With TASK, we obtain for SrZnC<sub>2</sub>O<sub>6</sub> (space group R-3, rhombohedral) a calculated widest band gap in the vicinity of the Fermi level of 5.567 eV and a calculated electronic gap between occupied and empty levels of 5.567 eV.
With r2SCAN+rVV10, we obtain for BaAgTeF (space group P4/nmm) a calculated widest band gap in the vicinity of the Fermi level of 2.092 eV and a calculated electronic gap between occupied and empty levels of 2.092 eV.
Calculations on a neutral Br interstitial in AcBr2I (space group Cmcm) (24-atom cell) with HSE06+D3(BJ) yield a calculated widest band gap in the vicinity of the Fermi level of 1.984 eV and a calculated electronic gap between occupied and empty levels of 0.000 eV.
Calculations on a neutral Se-site vacancy (V<sub>Se</sub>) (next to 2 Cd and 2 Zn) in Cd<sub>2</sub>HgZnSe<sub>4</sub> (space group Amm2, orthorhombic) (32 atoms per supercell) with HSE06 yield a calculated widest band gap in the vicinity of the Fermi level of 1.306 eV and a calculated electronic gap between occupied and empty levels of 1.306 eV.
With r2SCAN, we obtain for neutral interstitial He (He<sub>i</sub>) in Fr<sub>2</sub>Se<sub>3</sub> (space group Cc, monoclinic) (30 atoms per supercell) a calculated widest band gap in the vicinity of the Fermi level of 1.075 eV and a calculated electronic gap between occupied and empty levels of 1.075 eV.
Calculations on a neutral H interstitial in Ga6Al2Se5S3 (space group P3m1) (48-atom cell) with LDA yield a calculated widest band gap in the vicinity of the Fermi level of 0.721 eV and a calculated electronic gap between occupied and empty levels of 0.000 eV.
Calculations on Se incorporated on the O sublattice (Se<sub>O</sub>) (next to 4 Sc) in scandium dioxide (ScO<sub>2</sub>) (space group C2/m, monoclinic) (1 out of 16) with TASK yield a calculated widest band gap in the vicinity of the Fermi level of 3.648 eV and a calculated electronic gap between occupied and empty levels of 3.648 eV.
With r2SCAN, we obtain for IrAsTe (space group P21/c) a calculated widest band gap in the vicinity of the Fermi level of 0.319 eV and a calculated electronic gap between occupied and empty levels of 0.319 eV.
Calculations on Sn incorporated on the Be sublattice (Sn<sub>Be</sub>) in wurtzite-derived beryllium silicon nitride (1 out of 8) with HSE06 yield a calculated widest band gap in the vicinity of the Fermi level of 3.232 eV and a calculated electronic gap between occupied and empty levels of 2.073 eV.
Calculations on Sn incorporated on the Al sublattice (Sn<sub>Al</sub>) in InAlPAs (space group I2<sub>1</sub>2<sub>1</sub>2<sub>1</sub>, orthorhombic) (1 out of 8) with HSE06 yield a calculated widest band gap in the vicinity of the Fermi level of 1.585 eV and a calculated electronic gap between occupied and empty levels of 0.000 eV.
With PBEsol, we obtain for Ti incorporated on the Cr sublattice (Ti<sub>Cr</sub>) in RbCdCrCl<sub>6</sub> (space group P312, trigonal) (1 out of 6) (remark: doubtful) a calculated widest band gap in the vicinity of the Fermi level of 1.724 eV.
Calculations on an atomically thin sheet of Hf<sub>2</sub>Pt<sub>2</sub>S<sub>3</sub>Se<sub>5</sub> with HSEsol yield a calculated widest band gap in the vicinity of the Fermi level of 1.302 eV and a calculated electronic gap between occupied and empty levels of 1.302 eV.
Calculations on the neutral Mg self-interstitial (Mg<sub>i</sub>) in Ba<sub>2</sub>MgP<sub>2</sub> (space group Ibam, orthorhombic) (30 atoms per supercell) with HSE06 yield a calculated widest band gap in the vicinity of the Fermi level of 1.480 eV and a calculated electronic gap between occupied and empty levels of 0.000 eV.
With HSE06, we obtain for Te incorporated on the Al sublattice (Te<sub>Al</sub>) in rhombohedral perovskite BiAlO<sub>3</sub> (1 out of 8) a calculated widest band gap in the vicinity of the Fermi level of 1.155 eV, a calculated electronic gap between occupied and empty levels of 1.155 eV, a M<sub>tot</sub> per cell of 1 Bohr magnetons and a maximum local spin moment of 0.174 Bohr magnetons.
Experiment gives Al0.40In0.60N (alloy, P63mc) an optical gap of 2.3 eV (film, 298 K, apparent gap, high residual carrier concentration, optical transmittance). Calculations on a neutral Al-site vacancy (V<sub>Al</sub>) in In<sub>3</sub>Al<sub>2</sub>N<sub>5</sub> (space group I-4m2, tetragonal) (50 atoms per supercell) with HSE06 (remark: doubtful) yield a calculated widest band gap in the vicinity of the Fermi level of 0.705 eV.
Calculations on Cs<sub>3</sub>ZnH<sub>5</sub> (space group I4/mcm, tetragonal) with LDA yield a calculated widest band gap in the vicinity of the Fermi level of 2.366 eV and a calculated electronic gap between occupied and empty levels of 2.366 eV.
Calculations on BaAg<sub>2</sub>SiSe<sub>2</sub>Te<sub>2</sub> (space group C2, monoclinic) with r2SCAN+SOC yield a calculated widest band gap in the vicinity of the Fermi level of 0.649 eV and a calculated electronic gap between occupied and empty levels of 0.649 eV.
Calculations on Ba<sub>3</sub>Tm<sub>2</sub>O<sub>5</sub>Cl<sub>2</sub> (space group I4/mmm, tetragonal) with HSE06 (remark: doubtful) yield a calculated widest band gap in the vicinity of the Fermi level of 5.038 eV.
When undoped SiC (4H, P63mc) is measured, the band gap is 3.26 eV (indirect). Calculations on As substituting for C (site 2 of 2) in 4H-SiC (space group P63mc) (2.78% As) with HSE06 yield a calculated widest band gap in the vicinity of the Fermi level of 2.867 eV and a calculated electronic gap between occupied and empty levels of 0.000 eV.
When undoped PbO2 (β, P42/mnm) is measured, the optical gap is 1.7 eV. Calculations on H incorporated on the O sublattice (H<sub>O</sub>) in β-plumbic oxide (space group P4<sub>2</sub>/mnm, tetragonal) (1 out of 16) with HSE06 yield a calculated widest band gap in the vicinity of the Fermi level of 0.744 eV and a calculated electronic gap between occupied and empty levels of 0.000 eV.
Calculations on CaBiO2I (space group I4mm) with HSE06 yield a calculated widest band gap in the vicinity of the Fermi level of 2.824 eV and a calculated electronic gap between occupied and empty levels of 2.824 eV.
Experimentally, undoped Ca2Nb2O7 (phase not stated) has a band gap of 4.3 eV (powder). With HSE06, we obtain for Cr incorporated on the Nb sublattice (Cr<sub>Nb</sub>) in cubic pyrochlore calcium pyroniobate (1 out of 8) (remark: doubtful: the run may have ended in a false, metastable or unconverged electronic or spin state) a calculated widest band gap in the vicinity of the Fermi level of 1.354 eV, a calculated electronic gap between occupied and empty levels of 0.000 eV and a maximum local spin moment of 1.789 Bohr magnetons.
As measured, undoped LiCl (NaCl structure, Fm-3m) has a band gap of 9.4 eV. With HSE06+SOC, we obtain for a neutral H interstitial in LiCl (space group P63/mmc) (48-atom cell) (remark: doubtful) a calculated widest band gap in the vicinity of the Fermi level of 3.507 eV.
Calculations on Se substituting for Te (3-fold site) in SnSb2Te4 (space group R-3m) (1 in 16) with HSE12s yield a calculated widest band gap in the vicinity of the Fermi level of 0.542 eV and a calculated electronic gap between occupied and empty levels of 0.542 eV.
In experiments on MgO2 (Pa-3), the optical gap is 4.41 eV (nanostructure, UV-Vis absorption). Calculations on Be incorporated on the O sublattice (Be<sub>O</sub>) in pyrite-type magnesium dioxide (with 12.5% beryllium) with r2SCAN0 yield a calculated widest band gap in the vicinity of the Fermi level of 4.553 eV and a calculated electronic gap between occupied and empty levels of 4.553 eV.
Calculations on LiSrBi (space group Pnma, orthorhombic) with r2SCAN yield a calculated widest band gap in the vicinity of the Fermi level of 0.963 eV and a calculated electronic gap between occupied and empty levels of 0.963 eV.
With HSE06, we obtain for Mn incorporated on the Cu sublattice (Mn<sub>Cu</sub>) in 2H-copper aluminum dioxide (1 out of 8) a calculated widest band gap in the vicinity of the Fermi level of 1.071 eV, a calculated electronic gap between occupied and empty levels of 0.887 eV, a M<sub>tot</sub> per cell of 4 Bohr magnetons and a maximum local spin moment of 3.720 Bohr magnetons.
In the lab, GaN (phase not stated) shows a band gap of 3.4 eV (direct, approximate). Calculations on NaCl-type gallium mononitride with HISS yield a calculated widest band gap in the vicinity of the Fermi level of 2.472 eV and a calculated electronic gap between occupied and empty levels of 2.472 eV.
Calculations on Pt incorporated on the Li sublattice (Pt<sub>Li</sub>) in trirutile-type lithium hexafluorogermanate (1 out of 8) with GW (G0W0 from r2SCAN) yield a calculated widest band gap in the vicinity of the Fermi level of 4.067 eV and a calculated electronic gap between occupied and empty levels of 4.067 eV.
Calculations on Li<sub>5</sub>PS (space group P4/mmm, tetragonal) with RS-DDH yield a calculated widest band gap in the vicinity of the Fermi level of 2.471 eV and a calculated electronic gap between occupied and empty levels of 2.471 eV.
Calculations on CdZn<sub>3</sub>S<sub>2</sub>Te<sub>2</sub> (space group P3m1, trigonal) with PBEsol yield a calculated widest band gap in the vicinity of the Fermi level of 0.342 eV and a calculated electronic gap between occupied and empty levels of 0.342 eV.
With N12, we obtain for a neutral Zn-site vacancy (V<sub>Zn</sub>) in Sr<sub>2</sub>ZnO<sub>3</sub> (space group Immm, orthorhombic) (30 atoms per supercell) a calculated widest band gap in the vicinity of the Fermi level of 1.534 eV and a calculated electronic gap between occupied and empty levels of 0.209 eV.